First-principles data

Crystal; Symmetry; lab value; Method; Result
BaSi; Cmcm; formation enthalpy = -100.2 kJ/mol (powder, Knudsen effusion vapour pressures); the learned potential PET-MAD (at r²SCAN's structures); "formation energy by a learned potential -0.552 eV per atom; height above the mixture of other formulas by a learned potential -14 meV per atom; pressure by a learned potential at DFT's cell -0.3 GPa"
CrB-type LuGa; -; -; the learned potential PET-OMATPES (at r²SCAN's structures); "formation energy by a learned potential -0.717 eV per atom; pressure by a learned potential at DFT's cell -0.5 GPa"
Sc3IrC4; C2/m; -; the learned potential PET-MAD (at r²SCAN's structures); "formation energy by a learned potential -0.625 eV per atom; height above the mixture of other formulas by a learned potential -12 meV per atom; pressure by a learned potential at DFT's cell 0.5 GPa"